DFT results

[PBEsol+U] Rb₂VF₄ in No. 139, up-up-down magnetic order: largest local spin magnetic moment μ_spin = 2.227 μ_B, total energy difference ΔE relative to the FM-initialised state = -17.18 meV per V atom
[HSE] Rb2Sc2Bi2Se in I4/mmm: DOS near E_F (about ±0.2 eV) = 0.121 states/eV per atom
[r²SCAN] scheelite-type SrMoO₄ (remark: doubtful: it includes the strain energy of another functional's geometry): E_f = -2.78 eV atom⁻¹ [experiment: formation enthalpy = -370 kcal/mol (298 K)]
[r²SCAN] CaZn in No. 63: DOS near E_F (about ±0.2 eV) = 0.748 states/eV per atom
[r²SCAN] Ir₅Si₃ in No. 65: theoretical band gap = 0.00 eV
[MACE-MPA-0 (machine-learned potential)] Sc₆Bi₂P in No. 189: elastic stiffness coefficient c44 = 57.93 GPa, Poisson's ratio (Voigt–Reuss–Hill average) = 0.232, longitudinal wave velocity of the polycrystalline aggregate = 4.636 km/s, polycrystalline transverse sound velocity = 2.739 km/s, elastic-constant Debye temperature T_D = 321.1 K
[rVV10] Co3AuAl4 in P3m1 (remark: without LO-TO splitting): highest optical phonon frequency at Γ = 344 cm-1
[HSE] YScAl₂N₄ in No. 119: a = 4.545 Å, lattice constant c = 8.426 Å, ρ_calc = 4.653 g/cm3, mean nearest-neighbor separation = 2.030 Å
[rev-vdW-DF2] ZrS₂ in No. 186, (0001)-plane biaxial strain: -1%: reciprocal of the direction-averaged inverse hole effective mass = 0.732 m₀, strain energy = 2.430 meV atom⁻¹, average in-plane stress (tensile positive) = -1.613 GPa
[rev-vdW-DF2] WNb₂S₄Se₂ in No. 156: mean atomic volume = 20.3 Å^3/atom
[BEEF-vdW] Nb₁₁Ru in No. 71, +3% uniaxial deformation along [010]: DOS near E_F (about ±0.4 eV) = 1.147 states/eV per atom
[MS-B86bl] V₃W₅ in No. 229, +2.4% uniaxial deformation along [111]: DOS near E_F (about ±0.2 eV) = 0.552 states/eV per atom
[LDA (VWN)] MnCo in No. 62: DOS near E_F (about ±0.2 eV) = 1.107 states/eV per atom
[PBEsol+SOC] USSe in No. 62, +0.5% uniaxial deformation along [100]: net spin moment = 0.52 μ_B/atom [experiment: unstrained USSe (Pnma): saturation moment per atom = 0.5 μB (magnetisation)]
[GGA-PBEsol] NaLiCuF₆ in No. 149: a = 5.032 Å, lattice constant c = 4.964 Å, ρ_calc = 3.165 g/cm3, mean nearest-neighbor separation = 1.907 Å
[BEEF-vdW] Mg₂Al₂S₃Te₂ in No. 164: bulk modulus B_0 = 23 GPa
[WC] CaRu₂BGe₂ in No. 123: DOS near E_F (about ±0.2 eV) = 0.368 states/eV per atom
[DD-r2SCANH] Al₅AgSeS₇ in No. 160: theoretical band gap = 2.73 eV
[PET-OMAD-S (machine-learned potential)] In₄Al₂P₅As in No. 156, (0001)-plane biaxial strain: -1.6%: mean atomic volume = 23.6 Å^3/atom
[GGA-PBEsol] CoPd₂Ni₃GeSi₅ in No. 25: E_f = -0.49 eV atom⁻¹
[r²SCAN] Nb2AlGa in F222: mean atomic volume = 16.7 Å^3/atom
[HISS] Sn₂MnSe₃S₃ in No. 8: largest local spin magnetic moment μ_spin = 3.888 μ_B
[r2SCAN+rVV10] ordered VSe₁.₅Te₀.₅ in No. 160, in the unit cell of Mo₂Se₃Te: DOS near E_F (about ±0.2 eV) = 0.171 states/eV per atom, DOS spin polarization near E_F = 2.16 %, largest local spin magnetic moment μ_spin = 1.151 μ_B
[r²SCAN] MnO in No. 186: R(589 nm) = 9.738 %, RI at 589 nm = 1.823, Im(ñ) at 589 nm = 0.330, RI at 193 nm = 2.490, Im(ñ) at 193 nm = 0.795 [experiment: MnO (manganosite, Fm-3m): refractive index = 2.16 (at 589 nm)]